DFT results

1. ordered Ba0.5Sr0.5Cd2As2 (P-3m1), at 1 GPa: PBE0@PBE theoretical E_g (direct) 1.470 eV
2. palladium gold germanide PdAuGe2 (Pmn21): PBEsol density ρ 10.78 g/cm³, ⟨d_NN⟩ 2.553 angstrom, a 3.825 angstrom, cell length b 5.711 angstrom, cell length c 6.327 angstrom, mean Pd-site bond distance (CN = 10) 2.788 angstrom
3. ordered W0.75Mo0.25S2 (P-6m2): PBE+D3(BJ) formation energy per atom -0.96 eV atom⁻¹
4. ZrTiO4 (P21/m): PBE distance from oxygen to the closest atom in its first coordination shell 1.935 angstrom, distance from O to its farthest first-shell neighbor 2.160 angstrom
5. Hf4Cr2BN (P-3m1): MACE-MPA-0 (machine-learned potential) wavenumber of the lowest-lying optical phonon at the Brillouin zone centre (negative if imaginary) 31.33 cm⁻¹
6. titanium indium oxide TiInO3 (R3c): LDA formation energy per atom -2.54 eV atom⁻¹
7. L10 CoPd, spins ferromagnetic: PBE theoretical bandgap 0.00 eV [experimental value: Pd0.5Co0.5 (alloy): band gap = 0 eV (metallic, no gap)]
8. Cs2PbSnICl5 (Pmmm): PBE mean atomic volume 39.6 Å3/atom
9. Ta-Ru-Ag compound TaRu2Ag (Fm-3m), at 15 GPa: PBEsol mean atomic volume 14.3 Å3/atom
10. hafnium niobium germanide HfNbGe4 (F222): PBE distance from Ge to its farthest first-shell neighbor 3.424 angstrom
11. Ni-Al compound NiAl5 (C2/m): LAK density of states within about 0.2 eV of the Fermi energy 0.357 states/eV per atom
12. ordered HgS0.75Te0.25 (I-42m), Fmm2 order: SevenNet-l3i5 (machine-learned potential) formation energy per atom -0.12 eV atom⁻¹
13. tetragonal perovskite barium titanate, -2% uniaxial strain along [100]: PBEsol (remark: without LO-TO splitting) highest optical phonon frequency at Γ 536 cm⁻¹ [experimental value: unstrained BaTiO3 (P4mm): highest zone-centre phonon = 515 cm⁻¹ (single crystal, Raman)]
14. Pb4C3Ge (Amm2), +1% uniaxial strain along [001]: PET-OMat-S (machine-learned potential) mean atomic volume 22.7 Å3/atom
15. rutile vanadium dioxide (P42/mnm): PBEsol net magnetic moment μ 0.33 μ_B/atom
16. ordered Ge0.75Si0.25 (P-4m2), +2% uniaxial strain along [001]: rev-vdW-DF2 wavenumber of the lowest-lying optical phonon at the Brillouin zone centre (negative if imaginary) 83.58 cm⁻¹
17. 15R-SiC (R3m), -1% biaxial strain in the (0001) plane: PBEsol mean atomic volume 10.2 Å3/atom [experimental value: unstrained SiC (P3m1): volume = 10.35 Å³/atom (diffraction)]
18. yttrium gallium aluminum nitride YGaAl4N6 (Cm), +1% biaxial strain in the (001) plane, other dimensions held: rev-vdW-DF2 electron effective mass 0.29 mₑ
19. InGa2AlAs4 (Pm), +1.6% uniaxial strain along [010]: PET-MAD-S 1.6 (machine-learned potential) mean atomic volume 24.3 Å3/atom
20. Pb3GeSe4 (P4/mmm): GFN1-xTB (tight binding) mean atomic volume 24.2 Å3/atom
21. silicon tetraiodide (P-43m): r2SCAN+D3(BJ) (remark: without LO-TO splitting) highest optical phonon frequency at Γ 386 cm⁻¹
22. B2 WMo (Pm-3m), -4.5% uniaxial strain along [111], other dimensions held: PBEsol wavenumber of the lowest-lying optical phonon at the Brillouin zone centre (negative if imaginary) 195.4 cm⁻¹
23. V2STe2 (P-6m2), +5.4% shear strain between [1-100] and [11-20]: r2SCAN+rVV10 spin polarization P close to the Fermi level 60.02 %, largest local magnetic moment (spin contribution) 1.968 μ_B
24. Nb2CN (C2/m): PBEsol (remark: doubtful) density of states within about 0.4 eV of the Fermi energy 0.422 states/eV per atom